DFT results

According to PBEsol, Ba₃SrTa₂O₉ in P6₃/mmc, hexagonal (-1.6% (101̄0) biaxial strain) has a theoretical band gap of 3.86 eV.
Experimentally, PbZrO3 (Pbam) has a volume of 14.27 Å³/atom (100 K, diffraction). At the SevenNet-0 (machine-learned potential) level, cubic PbZrO3 in Pm-3m (started as Pmmm) shows a volume of 14.9 Å³ per atom.
At the PBE level, Y2ScInN4 in R3m shows a lattice constant a of 3.387 Å, a lattice constant c of 32.60 Å, a density of 6.054 g/cm³, a mean distance to the nearest neighbour of 2.359 Å, a shortest distance from Y to its first shell of neighbours of 2.395 Å and a longest distance from Y to its first shell of neighbours of 2.438 Å.
According to GFN1-xTB (tight binding), SnGeSi4N8 in Pm (+2.4% uniaxial strain along [100]) has a volume of 11.9 Å³ per atom.
According to AM05, In₂ScAlN₄ in Cm, monoclinic (uniaxial strain ε = +1% along [100]) has a hole mass (harmonic mean over directions) of 1.526 m_e, an energy relative to the unstrained cell of 0.654 meV/atom and a uniaxial stress, positive in tension of 1.657 GPa.
According to PBEsol, TiCoNi2Ge4 in Pm has a density of 7.738 g/cm³, a mean distance to the nearest neighbour of 2.393 Å, a lattice constant c of 5.518 Å, a β of the conventional cell of 90.90 ° and a mean distance from the Ge site to its first shell of neighbours of 2.662 Å.
According to r²SCAN, Ge3Si5 in Pmm2 (+1% biaxial strain in the (001) plane) has an energy relative to the unstrained cell of 2.184 meV/atom and a mean in-plane stress, positive in tension of 1.649 GPa.
According to PBEsol, Ge5SiN8 in F-43m (-3% biaxial strain in the (001) plane) (remark: doubtful) has an energy relative to the unstrained cell of 26.37 meV/atom.
At the LAK level, α′-Ag₃In shows a bulk modulus of 63 GPa.
According to r2SCAN+D3(BJ), LuOBiS2 in P4/nmm (remark: without LO-TO splitting) has a top optical phonon of 537 cm⁻¹.
At the PBEsol+D3(BJ) level, Hg₂BiBr in R3m, rhombohedral shows a density of states within about 0.2 eV of the Fermi level of 0.180 states/eV per atom and a mean Fermi velocity of 3.616 10⁵ m/s.
According to r²SCAN, InAlPAs in R3m, rhombohedral (-1.5% biaxial (0001) strain at constant perpendicular cell length) has a theoretical smallest direct gap of 1.418 eV.